Calculated properties

Compound & Symmetry & System & Theory & Volume [Å³/atom] & measured \\
\hline
scandium tantalate & P$\bar{4}$m2 & - & DFT (PBE) & 11 & - \\
ordered In$_{0.5}$Ga$_{1.5}$O$_3$ & R3 & -0.8% biaxial strain in the (0001) plane & DFT (PBEsol) & 10 & - \\
Ag$_2$AuSn & Pm & - & r2SCAN+D3(BJ) & 18 & - \\
KAg$_2$PS$_4$ & I$\bar{4}$2m & - & DFT-LDA & 21 & volume 22.56 Å³/atom (diffraction) \\
Y2Al3N5 & I4/mmm & - & DFT (PBEsol) & 11 & - \\
ZrW$_3$Si$_4$ & Pmm2 & - & DFT (PBEsol) & 15 & - \\
In6NAs5 & P3m1 & - & GFN1-xTB (tight binding) & 26 & - \\
ordered Ge$_{0.2}$Si$_{0.8}$C & R3m & - & SevenNet-l3i5 (machine-learned potential) & 11 & - \\
MgCdZn4O6 & P2/m & +1.6% biaxial strain in the (001) plane & r2SCAN meta-GGA & 10 & - \\
MgAlCH & P4/mmm & - & DFT (PBE) & 10 & - \\
Fe$_8$CN & Fm$\bar{3}$m & - & MACE-MPA-0 (machine-learned potential) & 11 & - \\
ZrMoS$_4$ & P$\bar{6}$m2 & - & rev-vdW-DF2 & 20 & - \\
B$_2$NP & R3m & - & MACE-MPA-0 (machine-learned potential) & 9 & - \\
LaNiHgSi & Cmmm & - & DFT (PBE) & 21 & - \\
LaCuO2 & P3m1 & - & DFT (PBE) & 17 & LaCuO2 (R-3m): volume 18.10 Å³/atom (diffraction) \\
AgCu$_3$InBi & P$\bar{6}$m2 & - & DFT (PBE) & 19 & - \\
Pb2SeTe & R-3m & - & DFT (PBEsol) & 31 & - \\
Sr2NbRuO6 & I4/m & - & DFT (PBEsol) & 12 & - \\
La3Tl & Pm-3m & +1.5% biaxial strain in the (001) plane & r2SCAN+D3(BJ) & 32 & unstrained La3Tl (Pm-3m): volume 32.39 Å³/atom (diffraction) \\
In2GaAs3 & Imm2 & - & MACE-MPA-0 (machine-learned potential) & 28 & - \\
antifluorite lithium telluride & - & - & DFT (PBE) & 23 & volume 22.93 Å³/atom (diffraction) \\
Mo$_4$Cr$_4$CN$_7$ & P3m1 & - & PET-MAD-S 1.6 (machine-learned potential) & 9 & - \\
tantalum nitride & P6$_3$mc & - & DFT (PBE) & 13 & TaN (P6/mmm): volume 11.28 Å³/atom (diffraction) \\
MnAuAl$_4$ & I422 & -0.75% uniaxial strain along [001] & MACE-MPA-0 (machine-learned potential) & 16 & - \\